DFT results

Task: estimate the r2SCAN result for Zr2Mo3O10 (space group P-1).
Answer: mean atomic volume 11.5 Å3/atom

Task: estimate the r2SCAN+rVV10 result for YCuNiS4 (space group P2/m).
Answer: mean atomic volume 18.6 Å3/atom

Q: What does PBEsol give for V12Cu3Ga4AlN4 (space group R3)?
A: The mean atomic volume is 11.3 Å3/atom.

Q: What does r2SCAN give for Pd7RhSe8 (space group P-4)?
A: The mean atomic volume is 20.0 Å3/atom.

Task: estimate the r2SCAN+rVV10 result for defect chalcopyrite CdGa2Se4 (space group I-4).
Answer: mean atomic volume 25.5 Å3/atom
Experiment gives it a volume of 25.28 Å³/atom (diffraction).

Q: What does r2SCAN+rVV10 give for BiGa2O5 (space group C2/c)?
A: The mean atomic volume is 11.6 Å3/atom.

Q: What does r2SCAN+U+rVV10 give for CrWF7 (space group P42/mmc)?
A: The mean atomic volume is 16.4 Å3/atom.

Task: estimate the r2SCAN+rVV10 result for NiTi2Te5 (space group P21/m).
Answer: mean atomic volume 25.8 Å3/atom

Task: estimate the r2SCAN result for Ba2La4Nb2O13 (space group P-1).
Answer: mean atomic volume 15.5 Å3/atom

Task: estimate the r2SCAN+rVV10 result for LaSbTe3 (space group R3m).
Answer: mean atomic volume 35.8 Å3/atom

Q: What does r2SCAN give for Zr2GeO6 (space group P42/nmc)?
A: The mean atomic volume is 12.3 Å3/atom.

Q: What does PBEsol give for La2Fe3CoGe4 (space group C222)?
A: The mean atomic volume is 16.6 Å3/atom.

Q: What does PBEsol give for LuCo2Tl (space group Pmma)?
A: The mean atomic volume is 17.0 Å3/atom.

Q: What does r2SCAN+rVV10 give for YRu3P4 (space group P-1)?
A: The mean atomic volume is 15.6 Å3/atom.

Q: What does r2SCAN give for NaLiCuOF2 (space group Amm2)?
A: The mean atomic volume is 10.4 Å3/atom.

Q: What does r2SCAN give for Ti6IrCu (space group P-4m2)?
A: The mean atomic volume is 15.5 Å3/atom.

Q: What does r2SCAN+U+rVV10 give for Bi2NiO5 (space group P-1)?
A: The mean atomic volume is 12.7 Å3/atom.

Q: What does r2SCAN give for Fe4Pd (space group I4/mmm)?
A: The mean atomic volume is 12.6 Å3/atom.

Task: estimate the r2SCAN result for YInN2 (space group R-3m).
Answer: mean atomic volume 13.6 Å3/atom

Task: estimate the r2SCAN result for BaCo2Sn2N (space group I4/mmm).
Answer: mean atomic volume 19.7 Å3/atom

Task: estimate the r2SCAN+rVV10 result for Mn2Au3Sb3 (space group P4/mmm).
Answer: mean atomic volume 20.6 Å3/atom

Q: What does r2SCAN give for Ti5MoAl2 (space group Amm2)?
A: The mean atomic volume is 16.3 Å3/atom.

Q: What does r2SCAN+U+rVV10 give for VSeF2 (space group I4/mmm)?
A: The mean atomic volume is 18.1 Å3/atom.

Q: What does r2SCAN give for Ta2PtSn3 (space group P2/m)?
A: The mean atomic volume is 22.8 Å3/atom.

Q: What does r2SCAN give for Sn2Si (space group P63/mcm)?
A: The mean atomic volume is 29.5 Å3/atom.

Task: estimate the r2SCAN result for YTaN (space group P4/nmm).
Answer: mean atomic volume 15.8 Å3/atom

Task: estimate the r2SCAN result for CaBi2TeSe3 (space group P2/m).
Answer: mean atomic volume 30.9 Å3/atom

Q: What does r2SCAN give for LiBePO4 (space group R3)?
A: The mean atomic volume is 9.7 Å3/atom.

Q: What does r2SCAN give for Ag4RuO5 (space group P-1) (NM calculation)?
A: The mean atomic volume is 13.9 Å3/atom.

Q: What does r2SCAN give for Hf2Ti2Pd (space group I4/mmm) (no spin)?
A: The mean atomic volume is 18.4 Å3/atom.

Q: What does HSE06 give for Mg2TeSe (space group Pna21)?
A: The mean atomic volume is 29.9 Å3/atom.

Task: estimate the r2SCAN result for V3Mn3C4 (space group C2/m).
Answer: mean atomic volume 10.2 Å3/atom